RhCuAs (F-43m)
functional: DFT-HSE06
DOS near EF (about ±0.2 eV): 0.504 states/eV per atom
mean Fermi speed: 7.839 10⁵ m/s

TaAgZnIn (P4mm), on the lattice of ZrAgZnIn
functional: DFT (LDA)
DOS near EF (about ±0.2 eV): 0.333 states/eV per atom
mean Fermi speed: 5.215 10⁵ m/s

Ti3MoC2N2 (Cmmm)
functional: r2SCAN+SOC
DOS near EF (about ±0.2 eV): 0.335 states/eV per atom

ordered Mg₀.₄Cd₀.₆Te (#166)
functional: OFR2
DOS near EF (about ±0.2 eV): 0.294 states/eV per atom

Mg₃Pt₃Ge (#166), at the lattice parameters of Mg₃Rh₃Ge
functional: mBEEF
DOS near EF (about ±0.2 eV): 0.371 states/eV per atom

CoInSi (#11)
functional: r2SCAN+rVV10
DOS near EF (about ±0.2 eV): 0.514 states/eV per atom

TaWV2C4 (P3m1)
functional: SOGGA
DOS near EF (about ±0.2 eV): 0.793 states/eV per atom

NbNi₆Si (#187), at the lattice parameters of NbNi₆Ga
functional: DFT-r2SCAN
DOS near EF (about ±0.2 eV): 0.405 states/eV per atom

InAu2Sb (R-3m), +0.8% uniaxial strain along [1-100]
functional: mBEEF
DOS near EF (about ±0.2 eV): 0.428 states/eV per atom
mean Fermi speed: 11.29 10⁵ m/s
energy relative to the unstrained structure: 0.094 meV/atom
tension-positive uniaxial stress: 0.250 GPa

PbGe (#156)
functional: DFT-HSE06
DOS near EF (about ±0.2 eV): 0.086 states/eV per atom

TiNb₂Mo₃ (#38)
functional: DFT-r2SCAN
DOS near EF (about ±0.2 eV): 0.959 states/eV per atom
direction-averaged Drude plasma frequency: 6.213 eV
direction-averaged ρλ: 7.038 10⁻¹⁶ Ω m²

Ti₂Ru₄AgAl₃ (#99)
functional: MVS
DOS near EF (about ±0.2 eV): 0.393 states/eV per atom

Th₂NSbO (#156)
functional: DFT-PBEsol
DOS near EF (about ±0.2 eV): 0.139 states/eV per atom
GH: 60.82 GPa
Hill Young's modulus EH: 156.6 GPa
C11: 187.7 GPa
C12: 88.80 GPa
C13: 86.81 GPa

WPdNi₄ (#216)
functional: optB88-vdW
DOS near EF (about ±0.2 eV): 0.844 states/eV per atom

VW₂CN₂ (#5), at p = 15 GPa
functional: DFT-HSE06
DOS near EF (about ±0.2 eV): 0.271 states/eV per atom

LaMnGe (#129)
functional: DFT-PBEsol
DOS near EF (about ±0.2 eV): 0.806 states/eV per atom
spin polarization P close to the Fermi level: -70.62 %
maximum local spin moment: 2.003 μ_B
experimental value: ordered moment = 3.58 μB (for Mn, 2 K, neutron powder diffraction)

ZrMo3CN3 (Amm2)
functional: rSCAN
DOS near EF (about ±0.2 eV): 0.504 states/eV per atom

Sc₄PSe₃ (#221), +2% equibiaxial strain in (111), other strain components zero
functional: HSE03
DOS near EF (about ±0.2 eV): 0.516 states/eV per atom
energy relative to the unstrained structure: 10.12 meV/atom
⟨σ∥⟩ (tension positive): 3.918 GPa

B1 titanium monocarbide
functional: TM
DOS near EF (about ±0.2 eV): 0.142 states/eV per atom

RhPdZnAl (#99), at p = 3 GPa
functional: optB88-vdW
DOS near EF (about ±0.2 eV): 0.309 states/eV per atom
mean Fermi speed: 5.913 10⁵ m/s

Fe4HfSi3 (P4/mmm), -3% biaxial strain in the (001) plane, other dimensions held
functional: MS-PBEl
remark: doubtful: the average over energy may be far from the value at the Fermi level itself, and can even change the other way
DOS near EF (about ±0.2 eV): 0.202 states/eV per atom

YNiB₂ (#38)
functional: rev-vdW-DF2
DOS near EF (about ±0.2 eV): 0.661 states/eV per atom
mean Fermi speed: 2.616 10⁵ m/s

VGa3 (I4/mmm)
functional: DFT-HSE06
DOS near EF (about ±0.2 eV): 0.114 states/eV per atom
GH: 92.68 GPa
Hill Young's modulus EH: 225.2 GPa
C11: 251.3 GPa
C12: 100.2 GPa
C13: 54.94 GPa

Zr2SSeTe2 (P3m1), +0.5% uniaxial strain along [11-20]
functional: vdW-DF3-opt2
DOS near EF (about ±0.2 eV): 0.255 states/eV per atom
energy relative to the unstrained structure: 0.133 meV/atom
tension-positive uniaxial stress: 0.399 GPa

Sc₃LiIn₃Si₂ (#189)
functional: DFT (LDA)
DOS near EF (about ±0.2 eV): 0.490 states/eV per atom

MoAl (#63)
functional: HSE12
DOS near EF (about ±0.2 eV): 0.516 states/eV per atom
mean Fermi speed: 4.555 10⁵ m/s

Sc₂GaC (#160)
functional: DFT-r2SCAN
DOS near EF (about ±0.2 eV): 0.466 states/eV per atom
mean Fermi speed: 3.410 10⁵ m/s
direction-averaged Drude plasma frequency: 3.567 eV
ωp (basal plane): 4.204 eV
intraband plasma frequency ωp (E ∥ c): 1.682 eV
direction-averaged ρλ: 23.88 10⁻¹⁶ Ω m²

Ru₃Pt (#221)
functional: WC
DOS near EF (about ±0.2 eV): 1.017 states/eV per atom
mean Fermi speed: 6.031 10⁵ m/s

Hf₄CuC₂S (#187)
functional: DFT-r2SCAN
DOS near EF (about ±0.2 eV): 0.607 states/eV per atom

Si₂CGe (#156), biaxial ε∥ = +0.8%, (0001) plane
functional: GFN1-xTB (tight binding)
DOS near EF (about ±0.2 eV): 0.057 states/eV per atom
energy relative to the unstrained structure: 1.369 meV/atom
⟨σ∥⟩ (tension positive): 1.732 GPa

BeZnGe₂Bi₄ (#82)
functional: mBEEF
DOS near EF (about ±0.2 eV): 0.085 states/eV per atom

La₂PdCuGe₂ (#187), uniaxial strain ε = +1.6% along [11̄00]
functional: DFT-PBEsol
DOS near EF (about ±0.2 eV): 0.700 states/eV per atom
energy relative to the unstrained structure: 1.826 meV/atom
tension-positive uniaxial stress: 1.592 GPa